{"formula": "Fe2Ni10AsP", "sg": "I4/mmm, tetragonal", "xc": "DFT-HSE06", "calculated VBM–CBM gap [eV]": 0.0}
{"formula": "Hg2Zn3S3Se2", "sg": "R3m", "case": "neutral Zn vacancy (site 1 of 3), 40-atom cell", "xc": "DFT-r2SCAN", "average outward relaxation of the first-neighbor shell around the defect [Å]": -0.080, "maximum host-atom displacement Δr_max [Å]": 0.274}
{"formula": "Zr3ZnIn2", "sg": "P4/mmm, tetragonal", "case": "neutral Va_Zn defect, 24-atom cell", "xc": "DFT-r2SCAN", "average outward relaxation of the first-neighbor shell around the defect [Å]": -0.026, "maximum host-atom displacement Δr_max [Å]": 0.049}
{"formula": "Y2Pt3ZnGa4", "sg": "P-4m2, tetragonal", "case": "neutral Va_Ga defect (site 3 of 3), 30-atom cell, from the pure elements", "xc": "DFT-r2SCAN", "formation energy [eV]": 1.7}
{"formula": "Ca3Ni8In", "sg": "R3m, rhombohedral", "case": "neutral Va_Ni defect (site 1 of 4), 36-atom cell, from the pure elements", "xc": "DFT-r2SCAN", "formation energy [eV]": 1.2}
{"formula": "MgZnSiO4", "sg": "Cm, monoclinic", "xc": "DFT-PBEsol", "mean atomic volume [Å^3/atom]": 11}
{"formula": "TaRuNiCu", "sg": "Pmmm, orthorhombic", "case": "Fe_Cu defect, 1 in 8", "xc": "DFT-r2SCAN", "density of electronic states g(E) within roughly 0.4 eV on either side of the Fermi level [states/eV per atom]": 0.366, "spin polarization near EF [%]": -22.55, "total magnetization of the cell [μB]": 1.728, "largest local magnetic moment (spin contribution) [μB]": 2.224}
{"formula": "Si4C", "sg": "I4_1/amd, tetragonal", "case": "(101) surface, 10.4 Å film", "xc": "BEEF-vdW", "remark": "doubtful: it includes the strain energy of another functional's geometry", "γ_surf [J/m²]": 1.2}
{"formula": "Y2ScInN4", "sg": "Pmm2, orthorhombic", "case": "Ti_In defect, 1 in 4", "xc": "DFT-r2SCAN", "lattice parameter a [Å]": 3.325, "unit-cell edge length b [Å]": 4.768, "cell length c [Å]": 6.619, "⟨d⟩ from the doped site to its 6 NNs [Å]": 2.210, "relative variation of the volume per atom [%]": -1.760}
{"formula": "HfSTe", "sg": "P-3m1, trigonal", "case": "I_Te defect, 1 in 8", "xc": "optB88-vdW", "density of electronic states g(E) within roughly 0.4 eV on either side of the Fermi level [states/eV per atom]": 0.329}
{"formula": "InAl3GaSb5", "sg": "Cm", "xc": "DFT-PBEsol", "directionally averaged hole effective mass (harmonic mean) [m₀]": 0.119, "highest phonon frequency at q = 0 for the cell used in the calculation [cm⁻¹]": 313.3, "median optical transition energy [eV]": 3.225, "mixing enthalpy with respect to Imm2 InAl4Sb5 and Imm2 InGa4Sb5 [meV per atom]": 1.560}
{"formula": "PbSi2C3", "sg": "P3m1, trigonal", "case": "neutral Va_Si defect (site 1 of 4), 36-atom cell, from the pure elements", "xc": "vdW-DF3-opt2", "formation energy [eV]": 2.3}
{"formula": "Zr3PdZn8", "sg": "Cm, monoclinic", "case": "neutral Va_Zn defect (site 1 of 4), 36-atom cell", "xc": "DFT (LDA)", "density of electronic states g(E) within roughly 0.4 eV on either side of the Fermi level [states/eV per atom]": 0.620}
{"formula": "La2Ir2Cu", "sg": "C2/m, monoclinic", "xc": "rMS-RPBEl", "density of electronic states g(E) within roughly 0.4 eV on either side of the Fermi level [states/eV per atom]": 0.595}
{"formula": "FeCo3Pd2", "sg": "P3m1, trigonal", "case": "(11-20) surface, 6.5 Å film", "xc": "DFT-PBEsol", "net spin moment [Bohr magnetons per atom]": 1.5}
{"formula": "NbNi8", "sg": "I4/mmm, tetragonal", "xc": "DFT-r2SCAN", "density of electronic states g(E) within roughly 0.2 eV on either side of the Fermi level [states/eV per atom]": 0.979, "spin polarization near EF [%]": -61.37, "largest local magnetic moment (spin contribution) [μB]": 0.431}
{"formula": "RuPdSi4", "sg": "R-3m", "case": "Al substituting for Si (4-fold site), 25% Al", "xc": "HSEsol", "density of electronic states g(E) within roughly 0.4 eV on either side of the Fermi level [states/eV per atom]": 0.403}
{"formula": "La2Pt2SbP", "sg": "P3m1", "xc": "DFT-r2SCAN", "lattice parameter a [Å]": 4.414, "cell length c [Å]": 8.367}
{"formula": "Pb4Sb2O", "sg": "I4mm, tetragonal", "xc": "DFT-PBEsol", "ΔEf [eV/atom]": -0.3}
{"formula": "Y3Zn2Ga", "sg": "P4/mmm", "case": "(110) surface, 9.9 Å film", "xc": "DFT-PBEsol", "γ_surf [J/m²]": 1.2}
{"formula": "BaAgZn2", "sg": "R-3m, rhombohedral", "case": "(11-20) surface, 9.0 Å film", "xc": "DFT-PBEsol", "calculated VBM–CBM gap [eV]": 0.0}
{"formula": "MoTe2", "sg": "P6_3mc, hexagonal", "case": "2D sheet, 3 layers", "xc": "DFT (LDA)", "remark": "doubtful", "EA [eV]": 4.1, "measured": "MoTe2 (P63/mmc): electron affinity 4.14 eV (film, 5.6 nm, UPS valence edge combined with the Tauc gap)"}
{"formula": "MgZrNb2O8", "sg": "P2, monoclinic", "case": "Lu_Zr defect, 1 in 4", "xc": "optPBE-vdW", "calculated largest spacing between adjacent energy levels near the Fermi level [eV]": 3.463, "calculated E_LUMO − E_HOMO [eV]": 0.000}
{"formula": "YScO3", "sg": "R3", "case": "neutral Sc vacancy (site 2 of 2), 30-atom cell", "xc": "DFT-r2SCAN", "total magnetization of the cell [μB]": 3, "largest local magnetic moment (spin contribution) [μB]": 0.764}